First-principles data

OFR2 predicts that ZrSnSi6C4Ge4 (Amm2, no. 38) (remark: doubtful: it includes the strain energy of another functional's geometry) has a ΔHf of 0.2 eV/atom.
GLLB-SC predicts that Zn3SeTe2 (C222, no. 21) (under biaxial strain of +1.5% in the (001) plane, other dimensions fixed) has a calculated band gap of 0.5 eV.
DFT-PBEsol gives Ti5Fe (Cmmm, no. 65) a ΔHf of -0.1 eV/atom.
DFT-PBEsol predicts that Ru3Ge (Fm-3m, no. 225) (at the lattice parameters of Fe3Ge) has an average nearest-neighbor distance of 2.440 Å and a mean distance between the ruthenium site and the 8 closest atoms of 2.440 Å.
r²SCAN+rVV10 predicts that ScAgMo2O8 (P-3m1, no. 164) (remark: doubtful) has a conduction-band effective mass of 1.47 mₑ.
N12 gives MgTiRh4Zn2 (P4/mmm) (P4/mmm order with 67% unlike pairs) (remark: doubtful: it includes the strain energy of another functional's geometry) an energy per atom referenced to the P4/mmm-ordered phase with 100% unlike pairs of 1.156 meV per atom.
PET-MAD-S 1.6 (machine-learned potential) predicts that Hf2Ta3Sb4 (Cm, no. 8) has a volume of 22 Å^3/atom.
DFT-HSE06 gives PdPtNiGa (P4/nmm) a volume of 14 Å^3/atom.
rVV10 predicts that C12H4Br4O2 (P21/c, no. 14) (pressurized to 6 GPa) has a volume of 12 Å^3/atom. In experiments on C12H4Br4O2 (P21/c) at ambient pressure, the volume is 14.55 Å³/atom (100 K, diffraction).
DFT-HSE06 gives Ga5Al3P8 (Amm2) (-2% uniaxial strain along [001]) a unit cell dimension a of 3.889 Å, a unit cell dimension b of 15.56 Å, a c-axis length of 10.71 Å, a ρ of 3.472 g/cc, an average nearest-neighbor distance of 2.359 Å and a shortest Ga–neighbor distance in the first coordination shell of 2.360 Å.
DFT (LDA) predicts that Cu2In2SiGeSe8 (C2, no. 5) (remark: doubtful: it includes the strain energy of another functional's geometry) has a ΔHf of -0.4 eV/atom.
rev-vdW-DF2 predicts that ZrNbSnS6 (P-31c) has a ΔHf of -1.1 eV/atom.
rev-vdW-DF2 predicts that Ac2SiI2 (P-3m1, no. 164) (under biaxial strain of +2% in the (0001) plane, other dimensions fixed) has a calculated band gap of 0.4 eV.
DFT-r2SCAN predicts that Ta2IrNi8 (C2/m, no. 12) has a volume of 12 Å^3/atom.
r²SCAN+rVV10 predicts that Sr2LiAuIn4 (Amm2) has a volume of 25 Å^3/atom.
PET-OMAD-S (machine-learned potential) gives Zr3Bi2P (Cmcm, no. 63) a bulk modulus K of 106 GPa.
DFT-HSE06 predicts that YbAsO4 (I41/amd) (+1.5% uniaxial strain along [001]) has a volume of 13 Å^3/atom. When unstrained YbAsO4 (I41/amd) is measured, the volume is 12.64 Å³/atom (293 K, diffraction).
DFT-PBEsol gives KBaI2Br (P4/mmm, no. 123) (pressurized to 1.5 GPa) a volume of 50 Å^3/atom.
rVV10 gives C4H10N2O2 (Pnma, no. 62) a conduction-band effective mass of 2.12 mₑ.
DFT-PBEsol gives NaICl2 (P63/mmc, no. 194) (remark: without LO-TO splitting) a top zone-centre optical mode of 291 cm-1.
rVV10 predicts that Si2SSe3 (C2/m, no. 12) (C2/m ordering, 50% unlike pairs) has a ΔHf of -0.4 eV/atom.
DFT-HSE06 gives BaAl2O4 (P6322) a unit cell dimension a of 5.209 Å, a c-axis length of 8.888 Å, a ρ of 4.059 g/cc, an average nearest-neighbor distance of 1.909 Å, a shortest Al–neighbor distance in the first coordination shell of 1.741 Å and a longest Al bond length in the first coordination shell of 1.751 Å. As measured, it has a = 5.22, c = 8.78 Å (H2_8). As measured, BaAl2O4 (P63) has a density of 3.99 g/cm³.
DFT-PBEsol gives ScAgZn6 (P4/mmm, no. 123) a volume of 15 Å^3/atom.
PET-OMat-S (machine-learned potential) gives Cd3HgTe4 (Fmm2) (+0.75% uniaxial strain along [110]) a volume of 37 Å^3/atom.
MEAM (force field) predicts that CoMn (P3m1, no. 156) ((10-10) biaxial strain, ε = +2.4%) has a volume of 12 Å^3/atom.
DFT-r2SCAN gives Cu2Fe5Pd (Imm2) (remark: doubtful: it includes the strain energy of another functional's geometry) a ΔHf of 0.1 eV/atom.
DFT-PBEsol gives VO2(R) (ε_[110] = +1.5%, uniaxial) a magnetic moment of 0.3 μ_B/atom.
DFT-r2SCAN predicts that Pd2Sn3 (P63/mmc) has a unit cell dimension a of 4.351 Å, a c-axis length of 13.13 Å, a ρ of 8.781 g/cc, an average nearest-neighbor distance of 2.732 Å, a shortest Sn–neighbor distance in the first coordination shell of 2.699 Å and a longest Sn bond length in the first coordination shell of 3.453 Å.
vdW-DF-cx predicts that C6H22Br4N2Sn (P-1, no. 2) (pressurized to 2 GPa) has a harmonic average of the effective mass of holes over crystal directions of 2.194 mₑ.
DFT-PBEsol gives FeIr6Cu (P4/mmm) a magnetic moment of 0.4 μ_B/atom.
SCAN+rVV10 predicts that Zn4BiSe2Cl (I4/mmm, no. 139) has a ΔHf of -0.3 eV/atom.
DFT-r2SCAN predicts that Ga4P3Bi (I-42m, no. 121) has a unit cell dimension a of 5.665 Å, a c-axis length of 11.29 Å, a ρ of 5.322 g/cc and an average nearest-neighbor distance of 2.410 Å.